{"formula": "Ge1 Si1 Ti2", "sg": "Pmmm, No. 47", "case": "15 GPa", "xc": "PET-MAD-S 1.6 (machine-learned potential)", "volume [Å³/atom]": 14}
{"formula": "Ge1 Pt2 Si1", "sg": "P4mm, No. 99", "xc": "PBE", "remark": "doubtful: it includes the strain energy of another functional's geometry", "formation energy [eV/atom]": -0.5}
{"formula": "hydrogen (H)", "sg": "I4/mmm, No. 139", "xc": "HSE06", "theoretical band gap [eV]": 10.4, "experiment": "H2 (solid, P63/mmc): band gap 15.0 eV (solid molecular hydrogen)"}
{"formula": "4H-germanium", "xc": "r2SCAN", "volume [Å³/atom]": 23, "experiment": "Ge (Fd-3m): volume 22.64 Å³/atom (298 K, diffraction)"}
{"formula": "PdRu3SiGe3", "sg": "Pm", "xc": "SevenNet-0 (machine-learned potential)", "lowest optical phonon at the zone centre (negative if imaginary) [cm⁻¹]": 52.67}
{"formula": "Ni2AuSn", "sg": "Fm-3m", "xc": "PET-OMat-S (machine-learned potential)", "bulk modulus [GPa]": 146}
{"formula": "cubic Laves phase LaNi2", "case": "+1.5% equibiaxial strain in (111)", "xc": "r2SCAN", "lowest optical phonon at the zone centre (negative if imaginary) [cm⁻¹]": 93.93}
{"formula": "O5 Ta1 V1", "sg": "Pm, No. 6", "case": "with the lattice vectors of TaNbO5", "xc": "HSE06", "theoretical band gap [eV]": 1.5}
{"formula": "gamma′-Fe3NiN", "case": "6 GPa", "xc": "MACE-MPA-0 (machine-learned potential)", "volume [Å³/atom]": 10}
{"formula": "Ge1 Si1", "sg": "P3m1, No. 156", "case": "+0.75% [0001] uniaxial strain", "xc": "PBEsol", "remark": "without LO-TO splitting", "highest zone-center phonon [cm-1]": 477, "experiment": "Si0.5Ge0.5 (diamond-type random alloy, Fd-3m): highest zone-centre phonon 490 cm⁻¹ (film, 300 K, Raman scattering)"}
{"formula": "NaCoGe2O6", "sg": "C222", "xc": "PBE+U", "volume [Å³/atom]": 16}
{"formula": "HfZrO4", "sg": "Pc", "xc": "BLYP", "hole mass (harmonic mean over directions) [m_e]": 1.880}
{"formula": "MgZnO2", "sg": "P-4m2", "case": "+3.6% shear strain between [100] and [001]", "xc": "HSE06@PBE", "theoretical band gap [eV]": 3.8, "experiment": "Mg0.5Zn0.5O (alloy): band gap 4.5 eV (film)"}
{"formula": "TiPtS2Se2", "sg": "C2/m", "xc": "r2SCAN+rVV10", "remark": "doubtful: it includes the strain energy of another functional's geometry", "formation energy [eV/atom]": -0.9}
{"formula": "BaSr2MgGe2O8", "sg": "P-3m1", "case": "-4.5% biaxial strain in the (0001) plane, other dimensions held", "xc": "GLLB-SC", "remark": "doubtful", "hole mass (harmonic mean over directions) [m_e]": 1.740}
{"formula": "Pb1 S2 Sn1", "sg": "R-3m, No. 166", "xc": "PBEsol", "volume [Å³/atom]": 25}
{"formula": "Mo3 S8 W1", "sg": "Cm, No. 8", "case": "-2% [010] uniaxial strain", "xc": "HSE06@PBE", "theoretical smallest direct gap [eV]": 2.074}
{"formula": "Al1 B1 N2", "sg": "Pmma, No. 51", "xc": "r2SCAN+rVV10", "remark": "doubtful: it includes the strain energy of another functional's geometry", "formation energy [eV/atom]": -1.0}
{"formula": "Pt1 Se4 Ti1", "sg": "C2/m, No. 12", "xc": "LDA", "density of states within about 0.2 eV of the Fermi level [states/eV per atom]": 0.281}
{"formula": "barium manganese fluoride (BaMnF4)", "sg": "Cmc21, No. 36", "case": "FM state", "xc": "LAK", "magnetic moment [μB/atom]": 0.8}
{"formula": "h-boron nitride", "case": "1.5 GPa", "xc": "r2SCAN+rVV10", "lattice constant a [Å]": 2.498, "lattice constant c [Å]": 6.335, "density [g/cm³]": 2.408, "mean distance to the nearest neighbour [Å]": 1.442, "shortest distance from N to its first shell of neighbours [Å]": 1.442, "longest distance from N to its first shell of neighbours [Å]": 1.442, "experiment": "BN (hexagonal (B12), P63/mmc) at ambient pressure: a = 2.51, c = 6.7 Å; BN (hexagonal, P63/mmc) at ambient pressure: density 2.26 g/cm³"}
{"formula": "As1 Cl1 Mg2", "sg": "P3m1, No. 156", "case": "(0001) biaxial strain, ε_∥ = +2.4%, ε_⊥ = 0", "xc": "PBEsol", "energy relative to the unstrained cell [meV/atom]": 8.987, "mean in-plane stress, positive in tension [GPa]": 2.517}
{"formula": "HgZnSSe", "sg": "P3m1", "xc": "PET-MAD-S 1.6 (machine-learned potential)", "bulk modulus [GPa]": 57}
{"formula": "Ge3 Ta5", "sg": "I4/mcm, No. 140", "xc": "PBE", "density [g/cm³]": 13.88, "mean distance to the nearest neighbour [Å]": 2.668, "lattice constant a [Å]": 10.16, "lattice constant c [Å]": 5.200, "mean distance from the Ta site to its first shell of neighbours [Å]": 2.889, "experiment": "a = 6.599, c = 12.01 Å (α)"}